Computed values

C5 Ta2 Ti2 V1 in R-3m, +1.5% (0001) biaxial strain by DFT-PBE → unit-cell parameter a 3.138 Å, unit-cell edge length c 37.31 Å, ρ$_{calc}$ 8.905 g/cm³, average nearest-neighbor distance 2.189 Å, shortest C–neighbor distance in the first coordination shell 2.148 Å, maximum distance from C to its first-shell neighbors 2.233 Å
Ge1 Sb2 Se4 in R3m by rev-vdW-DF2 (remark: doubtful: the gap is so narrow that the bands may be inverted) → average electron effective mass 0.15 mₑ
Mn1 Na2 Sb2 Zn1 in P-4m2 by DFT-PBE → formation energy from the elements -0.28 eV per atom
platinum (Pt), at 15 GPa by PET-OMAD-S (machine-learned potential) → volume per atom 14.3 A^3/atom; vs expt.: Pt (Fm-3m) at ambient pressure: volume = 15.09 Å³/atom (diffraction)
Hf1 S4 V1, two-dimensional crystal by DFT-PBE → vacuum work function 5.89 eV
Ga1 In1 Sb2 in P3m1 by PET-OMAD-S (machine-learned potential) → volume per atom 31.5 A^3/atom
Sb1 Sc1 Se3 in Immm, at 4 GPa by DFT-PBE → unit-cell parameter a 3.846 Å, unit-cell edge length b 5.616 Å, unit-cell edge length c 21.65 Å, ρ$_{calc}$ 5.733 g/cm³, average nearest-neighbor distance 2.716 Å, average distance from the Se site to its 6 nearest neighbors 2.895 Å
Ga3 In1 P4 in R3m, -3% (0001) biaxial strain by GFN1-xTB (tight binding) → total energy per atom referenced to zero strain 20.26 meV atom⁻¹, mean in-plane stress σ$_{∥}$ (positive = tensile) -4.889 GPa
Mo4 Sc1 Ta1 in F-43m by DFT-PBE → mean density of states in a window of roughly ±0.2 eV centred on E$_{F}$ 0.513 states/eV per atom
O5 Ta1 V1 in Pmn2$_{1}$ by PBEsol0 → calculated lowest direct bandgap 4.095 eV
Al1 Mn1 Y1 in P4/nmm by PET-OMat-S (machine-learned potential) → bulk modulus B$_{0}$ 63 GPa
Se1 Te3 W2 in P3m1 by rev-vdW-DF2 → ρ$_{calc}$ 9.503 g/cm³, average nearest-neighbor distance 2.677 Å
Be2 S3 Se2 Zn3 in R3m by WC (remark: doubtful) → C44 32.82 GPa
Ta3WMo2 in Amm2, -1.5% uniaxial strain along [010] by DFT-r2SCAN → maximum distance from W to its first-shell neighbors 2.822 Å, avg. transverse strain ε$_{T}$ 0.513 %
Ni2 Pt1 in Immm, [100] axis strained uniaxially by -1% by PET-OMat-S (machine-learned potential) → volume per atom 12.5 A^3/atom
O7 Te1 Zn4 in F-43m by MACE-MPA-0 (machine-learned potential) → Hill-averaged shear modulus G$_{H}$ 35.20 GPa, Young's modulus E in the Hill approximation 95.92 GPa, C11 144.2 GPa, C12 102.5 GPa, C44 49.97 GPa, polycrystalline Poisson's ratio ν (Hill average) 0.363
PbSi2N4 in I-42d by SevenNet-0 (machine-learned potential) → Hill-averaged shear modulus G$_{H}$ 56.45 GPa, Young's modulus E in the Hill approximation 150.6 GPa, C11 221.7 GPa, C12 109.7 GPa, C13 134.2 GPa, C33 169.3 GPa
Ga3As2Sb in Cm by DFT-PBE → shortest Ga–neighbor distance in the first coordination shell 2.477 Å, maximum distance from Ga to its first-shell neighbors 2.663 Å
AlInGa6Sb8 in F-43m, +3% biaxial strain in the (110) plane by PET-OMat-S (machine-learned potential) → total energy per atom referenced to zero strain 15.33 meV atom⁻¹, mean in-plane stress σ$_{∥}$ (positive = tensile) 2.546 GPa
WMo in Cmme, at 12 GPa by DFT-r2SCAN → wavenumber of the lowest-lying optical phonon at the Brillouin zone centre (negative if imaginary) 109.8 cm-1
Bi1 Fe2 La1 O6 in R32, ferromagnetic configuration by WC → magnetic moment 0.60 Bohr magnetons per atom
Al1 La2 O6 V1 in P4/mmm by PET-OMat-S (machine-learned potential) → bulk modulus B$_{0}$ 174 GPa
Mo1 Ta1 V4 in F-43m by PET-OMAD-S (machine-learned potential) → wavenumber of the lowest-lying optical phonon at the Brillouin zone centre (negative if imaginary) 160.2 cm-1
CrMoN2 in P-6m2 by DFT-PBEsol (remark: not the ground state) → formation energy from the elements -0.45 eV per atom